hexagonal close-packed Mg, (0001) biaxial strain, ε = -1.5% | MEAM (force field) | volume 22.7 Å³/atom; vs measured: unstrained Mg (P63/mmc): volume 23.24 Å³/atom (diffraction)
L12 TaRh3 (Pm-3m, No. 221) | PET-OMAD-S (machine-learned potential) | volume 14.2 Å³/atom; vs measured: volume 14.38 Å³/atom (diffraction)
tetragonal Ag2AlInTe4 (I-4, No. 82) | LDA | volume 30.6 Å³/atom
IrO2 (P42/mnm), +2.4% biaxial strain in the (001) plane | MACE-MPA-0 (machine-learned potential) | volume 11.4 Å³/atom; vs measured: unstrained IrO2 (P42/mnm): volume 10.68 Å³/atom (diffraction)
Pt (Fm-3m) | r²SCAN | volume 15.3 Å³/atom; vs measured: volume 15.08 Å³/atom (diffraction)
rutile SnO2, under 1.5 GPa | PBEsol | volume 12.1 Å³/atom; vs measured: SnO2 (P42/mnm) at ambient pressure: volume 11.92 Å³/atom (diffraction)
pyrite-type PtSb2 (Pa-3) | PBEsol | volume 22.5 Å³/atom; vs measured: volume 22.28 Å³/atom (diffraction)
rhombohedral CdCN2 (R-3m, No. 166), under 5 GPa | PET-MAD-S 1.6 (machine-learned potential) | volume 12.5 Å³/atom; vs measured: CdCN2 (R-3m) at ambient pressure: volume 13.10 Å³/atom (diffraction)
Pd (Fm-3m), +1.5% biaxial strain in the (001) plane | PBEsol | volume 14.6 Å³/atom; vs measured: unstrained Pd (Fm-3m): volume 14.75 Å³/atom (diffraction)
half-Heusler LuNiBi | WC | volume 21.0 Å³/atom
KO3Cl phase II (R3m, No. 160) | PBE+D3 | volume 15.9 Å³/atom; vs measured: KO3Cl (P21/m): volume 17.05 Å³/atom (diffraction)
alpha-AlH3, under 20 GPa | PET-OMAD-S (machine-learned potential) | volume 6.0 Å³/atom; vs measured: AlH3 (Pnnm) at ambient pressure: volume 9.52 Å³/atom (293 K, diffraction)
stishovite (SiO2) (P42/mnm), at 2.5 GPa | PET-MAD-S 1.6 (machine-learned potential) | volume 7.7 Å³/atom; vs measured: SiO2 (P42/mnm) at ambient pressure: volume 7.75 Å³/atom (diffraction)
tetragonal CaNi2Ge2 (I4/mmm, No. 139) | PET-OMAD-S (machine-learned potential) | volume 16.1 Å³/atom
NbWMo2 (Cmmm) | r²SCAN | volume 16.2 Å³/atom
NaCl-type SrSe, uniaxially strained by -2.4% along [110] | MACE-MPA-0 (machine-learned potential) | volume 30.9 Å³/atom; vs measured: unstrained SrSe (Fm-3m): volume 30.23 Å³/atom (diffraction)